- monoclinic GeSi3O8 (space group #12), biaxially strained by +2% in the (010) plane: r2SCAN meta-GGA lattice parameter a 8.636 angstrom, lattice parameter b 5.400 angstrom, unit-cell parameter c 4.329 angstrom, density 4.686 g/cm3, average nearest-neighbor distance 1.771 angstrom, shortest Ge–neighbor distance in the first coordination shell 1.852 angstrom
- monoclinic GaAl2P3 (space group #9), biaxially strained by +1.2% in the (010) plane: DFT (PBE) lattice parameter a 6.824 angstrom, lattice parameter b 11.60 angstrom, unit-cell parameter c 6.825 angstrom, density 2.824 g/cm3, average nearest-neighbor distance 2.390 angstrom, shortest Ga–neighbor distance in the first coordination shell 2.395 angstrom
- zinc-blende ScN, under 4.5 GPa pressure: DFT (PBE) lattice parameter a 4.838 angstrom, density 3.459 g/cm3, average nearest-neighbor distance 2.095 angstrom, average nearest-neighbor distance at the 4-coordinate Sc site 2.095 angstrom [expt.: ScN (Fm-3m) at ambient pressure: density = 4.2 g/cm³]
- trigonal NaAlMo2O8 (space group #164), under 1.5 GPa pressure: DFT (PBEsol) lattice parameter a 5.529 angstrom, unit-cell parameter c 6.158 angstrom, density 3.767 g/cm3, average nearest-neighbor distance 1.825 angstrom, average nearest-neighbor distance at the 6-coordinate Na site 2.464 angstrom [expt.: NaAlMo2O8 (monoclinic, C2/c) at ambient pressure: density = 3.638 g/cm³ (theoretical density from crystal structure)]
- InAlAsSb (space group Pmm2), +3.6% uniaxial strain along [001]: DFT (PBEsol) lattice parameter a 4.249 angstrom, lattice parameter b 4.294 angstrom, unit-cell parameter c 6.326 angstrom, density 4.871 g/cm3, average nearest-neighbor distance 2.594 angstrom, shortest In–neighbor distance in the first coordination shell 2.664 angstrom
- rhombohedral PrFe6In3Al (space group #167): DFT (PBE) lattice parameter a 7.798 angstrom, unit-cell parameter c 23.32 angstrom
- cubic TiRhPdSn (space group #216), under 15 GPa pressure: DFT (PBEsol) lattice parameter a 6.189 angstrom, density 10.53 g/cm3, average nearest-neighbor distance 2.680 angstrom, average nearest-neighbor distance at the 8-coordinate Ti site 2.680 angstrom
- hexagonal Ti2Nb3N5 (space group #187): DFT-LDA lattice parameter a 2.897 angstrom, unit-cell parameter c 13.82 angstrom, density 7.348 g/cm3, average nearest-neighbor distance 2.161 angstrom, shortest Ti–neighbor distance in the first coordination shell 2.126 angstrom, distance from titanium to the furthest atom in its first coordination sphere 2.160 angstrom
- trigonal In2AlN3 (space group #164), under 8 GPa pressure: DFT (PBE) lattice parameter a 3.136 angstrom, unit-cell parameter c 7.777 angstrom, density 7.485 g/cm3, average nearest-neighbor distance 2.193 angstrom, shortest Al–neighbor distance in the first coordination shell 2.111 angstrom, distance from aluminum to the furthest atom in its first coordination sphere 2.111 angstrom
- IrBr3, isolated sheet: DFT (PBEsol) lattice parameter a 6.353 angstrom, average nearest-neighbor distance 2.476 angstrom, distance between the outermost atomic planes 2.742 angstrom
- cubic Ti3CoCGe2 (space group #227): DFT (PBE) lattice parameter a 11.35 angstrom
- hexagonal HfReS2Se2 (space group #187), biaxially strained by -1.2% in the (0001) plane: PBE+D3(BJ) lattice parameter a 3.385 angstrom, unit-cell parameter c 12.18 angstrom, density 8.065 g/cm3, average nearest-neighbor distance 2.522 angstrom, shortest Se–neighbor distance in the first coordination shell 2.627 angstrom, distance from selenium to the furthest atom in its first coordination sphere 2.627 angstrom
- ZrNb5CN5 (space group P4mm): DFT (PBEsol) lattice parameter a 3.126 angstrom, unit-cell parameter c 13.29 angstrom, density 8.159 g/cm3, average nearest-neighbor distance 2.171 angstrom
- monoclinic Ti2SiGe (space group #12), biaxially strained by -1% in the (001) plane: DFT (PBEsol) lattice parameter a 5.609 angstrom, lattice parameter b 7.461 angstrom, unit-cell parameter c 2.857 angstrom, density 5.540 g/cm3, average nearest-neighbor distance 2.606 angstrom, shortest Ge–neighbor distance in the first coordination shell 2.606 angstrom
- cubic Nb3Ni20B6 (space group #225): DFT (PBE) lattice parameter a 10.59 angstrom
- alpha-MnTe, biaxially strained by +0.8% in the (0001) plane: DFT (PBE) lattice parameter a 4.133 angstrom, unit-cell parameter c 6.401 angstrom, density 6.403 g/cm3, average nearest-neighbor distance 2.873 angstrom, shortest Te–neighbor distance in the first coordination shell 2.873 angstrom, distance from tellurium to the furthest atom in its first coordination sphere 2.873 angstrom [expt.: unstrained MnTe (α, NiAs type, P63/mmc): a = 4.143 Å (293 K), density = 6.08 g/cm³ (293 K, X-ray unit cell volume)]
- monoclinic Pt2SSe3 (space group #8), biaxially strained by -0.8% in the (100) plane: PBE+D3(BJ) lattice parameter a 11.60 angstrom, lattice parameter b 3.693 angstrom, unit-cell parameter c 6.397 angstrom, density 9.573 g/cm3, average nearest-neighbor distance 2.463 angstrom, shortest S–neighbor distance in the first coordination shell 2.410 angstrom
- trigonal Fe2Ni (space group #164), biaxially strained by +1% in the (0001) plane: DFT (PBE) lattice parameter a 2.547 angstrom, unit-cell parameter c 6.236 angstrom, density 8.077 g/cm3, average nearest-neighbor distance 2.520 angstrom, shortest Ni–neighbor distance in the first coordination shell 2.520 angstrom, distance from nickel to the furthest atom in its first coordination sphere 2.547 angstrom
- rhombohedral PbSiSe3 (space group #160), biaxially strained by +0.8% in the (0001) plane: rev-vdW-DF2 lattice parameter a 3.692 angstrom, unit-cell parameter c 31.92 angstrom, density 6.240 g/cm3, average nearest-neighbor distance 2.640 angstrom, shortest Se–neighbor distance in the first coordination shell 2.545 angstrom, distance from selenium to the furthest atom in its first coordination sphere 2.772 angstrom
- monoclinic Li4BiCo3O8 (space group #12): PBE+U lattice parameter a 10.48 angstrom, lattice parameter b 6.111 angstrom, unit-cell parameter c 6.075 angstrom, ∠(a, c) of the conventional cell 124.6 °
- rhombohedral Sr2NCl (space group #166): DFT (PBEsol) lattice parameter a 3.853 angstrom, unit-cell parameter c 20.95 angstrom, density 4.155 g/cm3, average nearest-neighbor distance 2.721 angstrom, shortest Cl–neighbor distance in the first coordination shell 3.096 angstrom, distance from chlorine to the furthest atom in its first coordination sphere 3.096 angstrom [expt.: a = 3.889, c = 20.898 Å (diffraction)]
- Ni (space group Im-3m): DFT (PBEsol) lattice parameter a 2.754 angstrom, density 9.329 g/cm3, average nearest-neighbor distance 2.385 angstrom, minimum nearest-neighbour distance for Ni 2.385 angstrom [expt.: Ni (Fm-3m): density = 8.91 g/cm³ (300 K, bulk); Ni (bcc, Im-3m): a = 2.82 Å (film, for GaAs(001), epitaxial on GaAs(001), grown at 170 K)]
- monoclinic AgBiO2 (space group #12), +1.2% [001] uniaxial strain: DFT (PBEsol) lattice parameter a 12.37 angstrom, lattice parameter b 3.527 angstrom, unit-cell parameter c 6.693 angstrom, density 8.023 g/cm3, average nearest-neighbor distance 2.065 angstrom, shortest Ag–neighbor distance in the first coordination shell 2.019 angstrom
- beta-Fe2PO5, biaxially strained by +2% in the (001) plane: DFT (PBEsol) lattice parameter a 5.441 angstrom, unit-cell parameter c 12.15 angstrom, density 4.110 g/cm3, average nearest-neighbor distance 1.732 angstrom, shortest P–neighbor distance in the first coordination shell 1.547 angstrom, distance from phosphorus to the furthest atom in its first coordination sphere 1.547 angstrom [expt.: unstrained Fe2PO5 (α, Pnma): density = 4.039 g/cm³ (single crystal); unstrained Fe2PO5 (I41/amd): a = 5.342, c = 12.485 Å (17 K, diffraction)]